Simulation summary

Formula & Space group & System & Theory & Result & measured \\
\hline
Ag₇(SeO₄)₄ & C2, no. 5 & - & r²SCAN & mass per unit volume 5.48 g/cc; energy relative to competing phases 8 meV per atom; cohesive energy (E_coh) 3.32 eV per atom; density of states at the Fermi level 0.35 per eV per atom & - \\
Fe7Ni8Si8 & F-43m & - & r²SCAN & mass per unit volume 5.75 g/cc; energy relative to competing phases 256 meV per atom; cohesive energy (E_coh) 4.80 eV per atom; density of states at the Fermi level 0.19 per eV per atom & - \\
Ca₅Au₂Pb₄ & Pbam, no. 55 & (210) surface plane & r²SCAN & surface energy γ 0.69 J/m² & - \\
PtGe & C222₁, no. 20 & - & r²SCAN & average volume per atom 17.1 Å³ per atom & PtGe (Pnma): volume = 16.08 Å³/atom (diffraction) \\
HgW₄S₈ & Amm2, no. 38 & - & r²SCAN & heat of formation -0.81 eV per atom & - \\
Y₂NiRhSi₂ & Pmc2₁, no. 26 & neutral Y vacancy (VY) & r²SCAN & change in net magnetic moment per vacancy 0.00 μ_B & - \\
Hf₄GeB₆ & P6̄m2, no. 187 & - & r²SCAN & average volume per atom 11.5 Å³ per atom & - \\
ZrGa₂ & I4₁/amd, no. 141 & - & r²SCAN & mass per unit volume 7.22 g/cc; energy relative to competing phases 30 meV per atom; cohesive energy (E_coh) 4.40 eV per atom; density of states at the Fermi level 0.33 per eV per atom & - \\
BaMoO₄ & Pna2₁, no. 33 & - & r²SCAN+U & heat of formation -2.63 eV per atom & BaMoO4 (I41/a): formation enthalpy = -373.8 kcal/mol (298 K) \\
KLi2VS4 & I-42m & - & r²SCAN & heat of formation -1.29 eV per atom & - \\
cubic SrGeO₃ & - & - & r²SCAN & ion-clamped dielectric constant (r²SCAN) 4.30 & - \\
Ge₅TeS₉ & P4̄, no. 81 & - & r²SCAN & mass per unit volume 3.38 g/cc; energy relative to competing phases 21 meV per atom; cohesive energy (E_coh) 3.56 eV per atom & - \\
BaY₂F₈ & C2/m, no. 12 & (100) surface plane & r²SCAN+rVV10 & ionisation energy I at the semilocal level 9.02 eV; electron affinity at the semilocal level 1.08 eV & - \\
LiAl₅Sb₄Te₂ & C2, no. 5 & (102̄) surface plane & r²SCAN+rVV10 & surface energy γ 0.71 J/m² & - \\
Cs₂SrTaO₄F & Cmcm, no. 63 & - & HSE & calculated bandgap 5.74 eV & - \\
Na2Li2Mg2Sn6B9N9Se16 & P-6m2 & - & HSEsol & heat of formation -1.00 eV per atom & - \\